Computed values

| formula | symmetry | system | theory | remark | result | measured |
|---|---|---|---|---|---|---|
| ZrPtS2Se2 | - | 2D sheet, biaxially strained in plane by +0.75% | GGA-PBEsol | - | strain energy Es 0.911 meV per atom; average in-plane stress (tensile positive) 0.650 N/m | - |
| SnSiGe2 | P-4m2 | -3% strain applied along the [100] axis | PET-MAD-S 1.6 (machine-learned potential) | without LO-TO splitting | maximum zone-center phonon frequency (no LO-TO splitting) 380 cm-1 | - |
| NaZnHCl2 | Pmmm | under 5 GPa pressure | DFT-LDA | - | average electron effective mass 0.69 m0 | - |
| CdZnTe2 | R3m | -0.75% biaxial strain in the (0001) plane | DFT-LDA | - | atomic volume 29.6 Å^3/atom | - |
| TcO2 | Fm-3m | - | GGA-PBEsol | - | atomic volume 9.2 Å^3/atom | - |
| VSi2 (vanadium disilicide) | I4/mmm | - | optB88-vdW | - | atomic volume 13.1 Å^3/atom | VSi2 (P6422): volume 12.82 Å³/atom (diffraction) |
| GaIn2 | I4/mmm | - | GGA-PBEsol | - | density of states N(E) averaged over approximately EF ± 0.2 eV 0.395 states/eV per atom | - |
| cubic perovskite lead zirconate | - | - | HSEsol | - | calculated energy band gap 3.40 eV | - |